DFT results

Crystal & Symmetry & Case & Functional & Remark & Result & experiment \\
\hline
ordered CuIn0.5Ga0.5O2 & P-3m1 & +1.2% biaxial strain in the (0001) plane & PBEsol & - & strain normal to the (0001) plane -0.646 % & - \\
Al2 As1 Ca1 Ga1 & P3m1 & - & PBE & - & formation energy -0.38 eV/atom & - \\
ordered W0.5Mo0.5O3 & - & 2D slab, -2% biaxial strain in its plane & r²SCAN & doubtful & electron affinity 7.80 eV & - \\
O6 Pb2 Sn1 Ti1 & Pmm2 & +0.8% biaxial strain in the (001) plane & PBE & - & energy relative to the unstrained cell 0.878 meV/atom; mean in-plane stress, positive in tension 1.093 GPa & - \\
wurtzite AlP & P63mc & - & PBEsol & - & transverse speed of sound in a polycrystal 4.330 km/s; elastic Debye temperature 525.3 K & AlP (F-43m): Debye temperature = 687 K (300 K) \\
Bi1 I3 & - & 2D slab & PW91 & without LO-TO splitting & highest zone-center phonon frequency 148 cm-1 & - \\
ordered Hf0.5Zr0.5Se2 & P-4m2 & - & PET-OMAD-S (machine-learned potential) & - & formation energy -1.05 eV/atom & - \\
fluorite ZrO2 & - & - & PW91 & - & volume 11.0 Å³/atom & volume = 10.99 Å³/atom (diffraction) \\